We ran LAK on YAlO3 (space group Pnma) and found that its ΔEf is -3.58 eV/atom. As measured, it has a formation enthalpy of -1813.4 kJ/mol (perovskite, 298 K). When orthorhombic BaI2 (space group Pnma) is calculated with r²SCAN, the cohesive energy per atom is 3.61 eV/atom. Experimentally, it has a cohesive energy of 3.55 eV per atom (heats of formation). When TmAu2 (space group I4/mmm) is calculated with PBE, the volume is 20.5 Å³/atom. In the lab, TmAu2 (I4/mmm) shows a volume of 19.69 Å³/atom (diffraction). We ran PBEsol on orthorhombic Fe3Al2Si4 (space group Cmcm) and found that its volume is 12.2 Å³/atom. As measured, it has a volume of 12.81 Å³/atom (293 K, diffraction). We ran PBE+U on spinel ZnFe2O4 and found that its ΔEf is -1.66 eV/atom. In the lab, it shows a formation enthalpy of -1171 kJ/mol (cubic). When bütschliite K2Ca(CO3)2 is calculated with optB86b-vdW, Reuss's bound, as under hydrostatic pressure, the bulk modulus is 48 GPa. Experimentally, K2Ca(CO3)2 (R-3m) has a bulk modulus of 48.8 GPa (single crystal, 298 K, single-crystal synchrotron XRD in helium to 6 GPa). We ran LDA on chromite (FeCr2O4) and found that its total magnetic moment per atom is 0.14 μB/atom. Experiment gives it a saturation moment per atom of 0.12 μB (spinel, 4.2 K, at 10 kOe). When monoclinic K2AgIn3Se6 (space group C2/c) is calculated with AM05, the volume is 30.7 Å³/atom. As measured, it has a volume of 29.69 Å³/atom (293 K, diffraction). We ran vdW-DF3-opt2 on trigonal Cs2HfF6 (space group P-3m1) and found that its ΔEf is -3.60 eV/atom. When tetragonal Fe2B is calculated with HSEsol, the volume is 9.2 Å³/atom. Experimentally, it has a volume of 9.24 Å³/atom (diffraction). We ran r²SCAN on 2H-MoSe2 (space group P63/mmc) and found that its elastic stiffness coefficient c33 is 20.5 GPa, its elastic stiffness coefficient c44 is 7.6 GPa and its elastic stiffness coefficient c66 is 64.8 GPa. As measured, it has a C33 of 54.9 GPa (femtosecond pump-probe), a C44 of 18.8 GPa (single crystal, micro-Brillouin light scattering) and a C66 of 71 GPa (single crystal, micro-Brillouin light scattering). We ran r2SCAN+D4 on bcc V and found that its polycrystalline shear modulus G is 29.6 GPa, its Young's modulus (isotropic average) is 84.5 GPa, its polycrystalline Poisson's ratio ν is 0.428, its elastic stiffness coefficient c11 is 284 GPa, its elastic stiffness coefficient c12 is 153 GPa and its elastic stiffness coefficient c13 is 153 GPa. As measured, it has a shear modulus of 46.7 GPa (A2), a Young's modulus of 136 GPa, a Poisson's ratio of 0.365 (isotropic mean value), a C11 of 228 GPa (single crystal, 300 K) and a C12 of 119.06 GPa (cubic, single crystal, 100 K). We ran revPBE+D3 on tetragonal BaMn2P2 (space group I4/mmm) and found that its polycrystalline shear modulus G is 53.6 GPa, its Young's modulus (isotropic average) is 135 GPa, its polycrystalline Poisson's ratio ν is 0.261, its elastic stiffness coefficient c11 is 150 GPa, its elastic stiffness coefficient c12 is 82.5 GPa and its elastic stiffness coefficient c13 is 65.6 GPa. We ran HSE06+D3 on Ag2Mo2O7 (space group P-1) and found that its ΔEf is -1.36 eV/atom. When hexagonal TiMn2 (space group P63/mmc) is calculated with optB88-vdW, the ΔEf is -0.31 eV/atom. When TiMn2 (P63/mmc) is measured, the formation enthalpy is -87 kJ/mol (give or take 0.023, at 298 K, by drop calorimetry). When cubic Co3O4 (space group Fd-3m) is calculated with HSEsol (remark: in its own antiferromagnetic order), the total magnetic moment per atom is 0.00 μB/atom.